Benchmark for C4H12CuN10O2 (P21/c)

Volume. Calculations give 8.75 Å³/atom with r²SCAN+rVV10. Measurements give 9.33 Å³/atom (294 K, diffraction).